Calculated properties

Ni$_{4}$Ag$_{4}$Ge (I4/mmm) by DFT (PBEsol) => elastic constant C13 137.3 GPa, elastic constant C33 190.7 GPa, elastic constant C44 59.77 GPa, largest spin moment on one atom 0.062 μB, Poisson's ratio (Hill average) 0.373, longitudinal speed of sound in a polycrystal 4.550 km/s
Mn$_{2}$Ge (P6$_{3}$/mmc), -1% (0001) biaxial strain by DFT (r2SCAN) => strain normal to the (0001) plane 0.223 %
SrGeS$_{2}$ (Pm) by PET-OMat-S (machine-learned potential) (remark: without LO-TO splitting) => highest zone-center phonon frequency 327 cm-1
RuCuAl2 (Fm-3m) by PET-OMAD-S (machine-learned potential) => bulk modulus 163 GPa
BeZnS$_{2}$ (Pmn2$_{1}$) by r²SCAN+SOC => formation energy -1.1 eV/atom
W$_{2}$IrRh (Pmm2) by hybrid DFT (HSE06) => density of states within about 0.2 eV of the Fermi level 0.524 states/eV per atom, mean Fermi velocity 6.275 10⁵ m/s, shear modulus (Hill average) 175.7 GPa, Young's modulus (Hill average) 451.7 GPa, Poisson's ratio (Hill average) 0.286, longitudinal speed of sound in a polycrystal 5.572 km/s
SnSiC (P$\bar{3}$m1), uniaxial strain ε = +1.5% along [1$\bar{1}$00] by SevenNet-0 (machine-learned potential) => volume 20 Å³/atom
BaMgGe (F-43m) by DFT (r2SCAN) => density 3.957 g/cm³, mean distance to the nearest neighbour 3.172 Å, mean distance from Mg to its 4 nearest neighbours 3.172 Å, mean distance from Ba to its 4 nearest neighbours 3.172 Å; vs measured: BaMgGe (anti-PbFCl type, P4/nmm): density 4.56 g/cm³ (from cell volume, X-ray)
BaCaBi2O4I2 (Amm2), +1% biaxial strain in the (001) plane by TASK => calculated smallest direct gap 4.601 eV
TiCoPtGa (I$\bar{4}$m2) by DFT (PBEsol) => lowest optical phonon at the zone centre (negative if imaginary) 129.6 cm⁻¹
ZrSe$_{2}$ (I$\bar{4}$2d) by hybrid DFT (HSE06) => calculated band gap 2.4 eV; vs measured: ZrSe2 (P-3m1): band gap 1.18 eV
Zn2Sc6O (Fm-3m) by MACE-MPA-0 (machine-learned potential) => bulk modulus 73 GPa
SrPd$_{2}$As$_{2}$ (I4/mmm) by DFT (r2SCAN) => elastic constant C33 135.2 GPa, elastic constant C44 43.88 GPa, Poisson's ratio (Hill average) 0.315, longitudinal speed of sound in a polycrystal 4.311 km/s, transverse speed of sound in a polycrystal 2.240 km/s, elastic Debye temperature 275.3 K; vs measured: Debye temperature 298 K (ThCr2Si2-type, collapsed tetragonal, single crystal, calorimetric, low-temperature heat capacity)
LaLu$_{3}$Se$_{4}$F$_{4}$ (Imm2) by hybrid DFT (HSE06) => calculated band gap 3.4 eV
CuInSe2 (R3m) by DFT (PBEsol) => density 5.811 g/cm³, mean distance to the nearest neighbour 2.450 Å, lattice constant a 4.079 Å, lattice constant c 20.00 Å, mean distance from the Se site to its 4 nearest neighbours 2.523 Å; vs measured: CuInSe2 (chalcopyrite, I-42d): density 5.77 g/cm³
YVOSe$_{2}$ (C2/m), at a pressure of 10 GPa by MACE-MPA-0 (machine-learned potential) => lowest optical phonon at the zone centre (negative if imaginary) 75.84 cm⁻¹
Rb3Na2I5 (Immm) by r²SCAN+rVV10 => formation energy -1.8 eV/atom
Pd$_{3}$Al$_{2}$ (I4/mmm) by DFT (PBEsol) => resistivity times mean free path, ρλ (along c) 15.28 10⁻¹⁶ Ω m²
YClBr$_{2}$ (C2/m) by PET-MAD-S 1.6+D3(BJ) (machine-learned potential) => volume 34 Å³/atom
Mg4SiGeO8 (F-43m) by DFT (PBEsol) (remark: without LO-TO splitting) => highest zone-center phonon frequency 779 cm-1
CsLiHfBr$_{4}$Cl$_{2}$ (C2) by DFT (r2SCAN) => lowest optical phonon at the zone centre (negative if imaginary) 23.89 cm⁻¹, mean electronic relative permittivity 2.756, long-wavelength refractive index (mean over directions) 1.660
MgZr$_{3}$N (Pmmm), at a pressure of 12 GPa by DFT (PBEsol) => volume 17 Å³/atom
Sc$_{2}$CuAgSn$_{2}$S$_{6}$ (Cm), uniaxial [100] strain of +2%, laterally clamped by hybrid DFT (HSE06) => calculated band gap 1.6 eV
YInO$_{3}$ (Pnma), +0.75% shear, axes [001] and [010] by hybrid DFT (HSE06) => calculated band gap 4.3 eV; vs measured: unstrained YInO3 (P63cm): band gap 3.8 eV (powder, diffuse reflectance edge)
Mo2STe3 (P-3m1) by rVV10 => volume 24 Å³/atom
Nb2IrPt5 (I4/mmm), -1% uniaxial strain along [100] by hybrid DFT (HSE06) (remark: without LO-TO splitting) => highest zone-center phonon frequency 179 cm-1
Sc$_{2}$TiNbGe$_{2}$ (P$\bar{4}$m2) by DFT-LDA => density of states within about 0.2 eV of the Fermi level 0.871 states/eV per atom
MoP2 (Cmc21), +2% biaxial strain in the (100) plane, other dimensions held by DFT-LDA => calculated band gap 0.0 eV; vs measured: unstrained MoP2 (orthorhombic Cmc21): band gap 0 eV (metallic, no gap)
Cu2CdSiS4 (Pc) by DFT (r2SCAN) (remark: without LO-TO splitting) => highest zone-center phonon frequency 514 cm-1
Ti$_{2}$WCu (P4/mmm) by DFT (PBEsol) => bulk modulus 165 GPa
Ti3WPt2 (P4/mmm) by MACE-MPA-0 (machine-learned potential) => volume 16 Å³/atom
Sn$_{3}$HfO$_{8}$ (Immm), at the lattice parameters of Sn$_{3}$GeO$_{8}$ by hybrid DFT (HSE06) => calculated smallest direct gap 4.371 eV